| formula | symmetry | functional | remark | formation energy [eV/atom] | measured |
|---|---|---|---|---|---|
| half-Heusler VCoSn | - | DFT (LDA) | - | -0.20 | - |
| TaMo₃ | Cmmm, No. 65 | DFT (LDA) | - | -0.08 | - |
| BAlSb₂ | R3m, No. 160 | DFT-PBEsol | - | 0.34 | - |
| Heusler TaRu₂Ga | - | DFT (LDA) | - | -0.56 | - |
| Li₃Ga₂ | R-3m, No. 166 | DFT-PBE | - | -0.32 | - |
| ReC2 | P63/mmc | DFT-r2SCAN | - | 1.38 | - |
| Hf2VCN2 | P3m1 | DFT-r2SCAN | - | -1.42 | - |
| NaAlSi | F-43m, No. 216 | DFT-r2SCAN | doubtful: it includes the strain energy of another functional's geometry | 0.03 | - |
| W₃Ag | Cmmm, No. 65 | WC | - | 0.32 | - |
| B11 ZrAg | - | DFT (LDA) | - | -0.18 | - |
| YAlN₂ | P3m1, No. 156 | PET-OMat-S (machine-learned potential) | - | -1.27 | - |
| CaCuSe₂ | P4/mmm, No. 123 | SevenNet-l3i5 (machine-learned potential) | - | -0.89 | - |
| half-Heusler VFeSb | - | PET-OMat-S (machine-learned potential) | - | -0.20 | - |
| ScAlN₂ | R3m, No. 160 | DFT-PBE | doubtful: it includes the strain energy of another functional's geometry | -1.41 | - |
| TaGeC₂ | R3m, No. 160 | DFT-r2SCAN | - | 0.26 | - |
| Y3MgTl2 | P-3m1 | WC | - | -0.39 | - |
| Li₂PtCl₆ | Fm-3m, No. 225 | WC | - | -1.07 | - |
| full-Heusler HfRh₂In | - | DFT (LDA) | - | -0.79 | - |
| TaCo₂Al | P4/mmm, No. 123 | DFT-PBEsol | - | -0.41 | - |
| HfZr₃N₄ | P4/mmm, No. 123 | SevenNet-0 (machine-learned potential) | - | -1.73 | - |
| geikielite (MgTiO₃) | R-3, No. 148 | DFT-PBE | - | -2.96 | formation enthalpy = -1570 kJ/mol (298 K, Kubaschewski's thermochemical tables) |
| nitratine (NaNO₃) | - | DFT-PBEsol | - | -1.06 | formation enthalpy = -111.71 kcal/mol (298 K) |
| Cs₃KCl₄ | Pm-3m, No. 221 | DFT-PBEsol | - | -1.98 | - |
| AgZnPS₄ | I-4, No. 82 | DFT-PBE | doubtful: it includes the strain energy of another functional's geometry | -0.36 | - |